Computed values

CaMgSi (space group Pnma) by DFT (PBEsol) → cell parameter a 7.392 angstrom, unit cell dimension b 4.401 angstrom, lattice constant c 8.236 angstrom [observed: a = 7.441, b = 4.41, c = 8.292 Å (100 K, diffraction, on the paper's own axes)]
GeSc2Te4 (space group No. 119) by DFT (PBEsol) → E_f -0.82 eV/atom
hexagonal diamond Si (space group P63/mmc), (11-20) surface, 7.7 Å film, hydrogen-capped by DFT (r2SCAN) → calculated E_gap 1.94 eV [observed: bulk Si (4-layer polytype, P63/mmc): band gap 1.2 eV (optical transmission)]
Nb2HfCN2 (space group No. 71), (0 0 1) facet, 4.7 Å film by PET-OMat-S (machine-learned potential) → E_surf 2.01 J/m^2